Calculated properties

GGA-PBEsol predicts that Al2NP [P3m1, no. 156] has a shear modulus (Hill average) of 55.41 GPa, a Young's modulus (Hill average) of 143.5 GPa, an elastic constant C11 of 185.1 GPa, an elastic constant C12 of 80.55 GPa, an elastic constant C13 of 68.71 GPa and an elastic constant C33 of 250.9 GPa.
rev-vdW-DF2 predicts that 2H-molybdenum(IV) telluride (under biaxial strain of -2% in the (0001) plane) (remark: without LO-TO splitting) has a highest zone-center phonon of 287 cm⁻¹. In the lab, unstrained MoTe2 (P63/mmc) shows a highest zone-centre phonon of 290 cm⁻¹ (micro-Raman).
GGA-PBEsol predicts that Ag5FBr4 [I4/mmm, no. 139] (at 6 GPa) has a volume of 20.6 Å³ per atom.
GGA-PBEsol predicts that wurtzite aluminium nitride has a volume of 10.5 Å³ per atom. As measured, AlN (P63mc) has a volume of 10.43 Å³/atom (diffraction).
revPBE predicts that BST 50/50 (BaSrTi2O6) [Fm-3m, no. 225] (remark: doubtful: it includes the strain energy of another functional's geometry) has a formation energy of -2.88 eV per atom.
DFT-LDA gives hcp Pd [P63/mmc] a volume of 14.2 Å³ per atom. Experiment gives Pd (Fm-3m) a volume of 14.75 Å³/atom (diffraction).
r2SCAN+D3(BJ) predicts that bcc molybdenum has a bulk modulus of 281 GPa. In experiments on it, the bulk modulus is 273 GPa (bcc, powder, 300 K, synchrotron XRD in diamond anvil cell).
RPBE gives AgLiTa2O6 [Cmmm, no. 65] a hole mass (harmonic mean over directions) of 0.932 m_e.
HSEsol predicts that TiSiC2 [R3m] (-2% biaxial strain in the (0001) plane) has a calculated smallest direct gap of 2.106 eV.
GGA-PBE predicts that Nd2ZnO4 [I4/mmm] (remark: doubtful) has a density of states within about 0.2 eV of the Fermi level of 0.256 states/eV per atom and a spin polarisation near the Fermi level of 81.68 %.
PBE+D3(BJ) gives NbPI [P-6m2, no. 187] a density of states within about 0.2 eV of the Fermi level of 0.956 states/eV per atom.
SevenNet-l3i5 (machine-learned potential) predicts that Zn2InScO5 [P63/mmc] has a lowest optical phonon at the zone centre (negative if imaginary) of 39.32 cm⁻¹.
rev-vdW-DF2 gives InCl [I4/mmm] an electron effective mass of 0.43 electron masses.
GGA-PBEsol gives RbInH4 [I-4m2, no. 119] a density of 3.139 g/cm³ and a lattice constant c of 4.333 Å.
GFN1-xTB (tight binding) gives Al4P2AsSb [P-42m, no. 111] ([110] axis strained by -3.6%, remaining dimensions unchanged) (remark: without LO-TO splitting) a highest zone-center phonon of 428 cm⁻¹.
AM05 gives TaNbCN [P3m1, no. 156] ([0001] axis strained by +2.4%, remaining dimensions unchanged) a density of states within about 0.2 eV of the Fermi level of 0.548 states/eV per atom and a mean Fermi velocity of 3.605 10⁵ m/s.